Calculations on PbFeO(BO3) (Pnma) with r2SCAN+U, corrected for spin-orbit coupling yield a calculated bandgap of 2.60 eV.

When Tl2CdSnSe4 (I-42m) is measured, the band gap is 1.39 eV (optical). With optB86b-vdW, we obtain for Tl<sub>2</sub>CdSnSe<sub>4</sub> (I-42m, #121) a calculated bandgap of 0.59 eV.

As measured, RbSc(SeO3)2 (P63mc) has an optical gap of 4.9 eV (298 K, UV-vis diffuse reflectance). With HSE06+D3, we obtain for RbSc(SeO3)2 (P63mc) a calculated bandgap of 5.94 eV.

Experimentally, AgBiP2Se6 (R-3) has a band gap of 1.6 eV (an indirect gap, at 20 K, by optical transmission, on a thin flake). With HSE06 hybrid DFT, we obtain for AgBiP<sub>2</sub>Se<sub>6</sub> (R-3, #148) (geometry optimized at the r²SCAN+rVV10 level) a calculated bandgap of 2.04 eV.

When HoNiSb (F-43m) is measured, the band gap is 0.15 eV (thermal activation gap). Calculations on HoNiSb (F-43m) with r2SCAN0 (remark: 4f levels left out) yield a calculated bandgap of 1.11 eV.

Experimentally, UO2 (Fm-3m) has a band gap of 2.3 eV. With PBE+D3, we obtain for fluorite UO<sub>2</sub> a calculated bandgap of 0.00 eV.

Experimentally, Sr2ZnSn2OS6 (P-421m) has a band gap of 3.52 eV. With BEEF-vdW, we obtain for Sr2ZnSn2OS6 (P-421m) a calculated bandgap of 1.97 eV.

When BaLa2ZnO5 (I4/mcm) is measured, the optical gap is 4.7 eV (roughly, from a Tauc plot for an indirect gap, at an unstated temperature, by diffuse reflectance, on a powder). With revPBE+D3, we obtain for BaLa<sub>2</sub>ZnO<sub>5</sub> (I4/mcm, #140) a calculated bandgap of 3.20 eV.